First-principles data

formula  symmetry  method  result  expt.
AlF₅KLi  Cmcm  PBE  calculated minimum direct energy gap 7.19 eV  -
vanadium(V) oxyfluoride  Pmm2  r2SCAN+D4  calculated minimum direct energy gap 3.38 eV  -
As₂Mg₂Sr  I4/mmm  HSEsol  calculated minimum direct energy gap 1.67 eV; density ρ 4.00 g/cm³; energy relative to competing phases 132 meV/atom  -
As₂CdRa₂  Ibam  HSE06  calculated minimum direct energy gap 1.32 eV  -
BeMn2O4  Pnma  HSE06  calculated minimum direct energy gap 2.07 eV; density ρ 4.59 g/cm³  -
P₄Sr₃  Fdd2  HSE06  calculated minimum direct energy gap 1.69 eV  -
BLiO₄Ti  I4̄  HSE06  calculated minimum direct energy gap 5.87 eV  -
CuMnS₂Tl  Cc  r2SCAN  calculated minimum direct energy gap 1.47 eV  -
AgBiOS  P4/nmm  HSE06+D3  calculated minimum direct energy gap 1.84 eV; density ρ 8.98 g/cm³; energy relative to competing phases 12 meV/atom  -
K₂Pb₂S₃  P2₁/m  PBEsol  calculated minimum direct energy gap 1.08 eV  -
manganese chloride  P3̄1m  r2SCAN  calculated minimum direct energy gap 3.27 eV  -
CrI₆Mn₂  C2/m  r2SCAN+rVV10  calculated minimum direct energy gap 0.85 eV  -
chalcopyrite BCuS₂  -  HSE06  calculated minimum direct energy gap 2.75 eV; density ρ 4.06 g/cm³; energy relative to competing phases -54 meV/atom  optical gap 3.61 eV (at an unstated temperature, by diffuse reflectance, on a powder)
RbGeI3  Pm-3m  HSE06  calculated minimum direct energy gap 0.77 eV  -
AuGaO₂  P6₃/mmc  r2SCAN  calculated minimum direct energy gap 2.10 eV  -
cubic K₂O₃Sn₂  -  HSE06  calculated minimum direct energy gap 1.89 eV  -
HfTiN2Cl2  P2/m  HSE06  calculated minimum direct energy gap 2.78 eV  -
Bi₂HgNa₄O₈  P2  r2SCAN  calculated minimum direct energy gap 1.62 eV  -
CoF4  C2/c  r2SCAN+U  calculated minimum direct energy gap 0.73 eV  -
O₇PoV₂  F222  r2SCAN  calculated minimum direct energy gap 1.79 eV  -
CrF₆Hg  R3̄  r2SCAN+rVV10  calculated minimum direct energy gap 0.69 eV  -
Pd2SeS3  Cc  HSE06  calculated minimum direct energy gap 2.14 eV  -
Ca₂Cu₄La₂O₉  C2/m  HSE06  calculated minimum direct energy gap 2.88 eV  -
Ba₃La₄O₉  R3  HSE06  calculated minimum direct energy gap 4.66 eV  -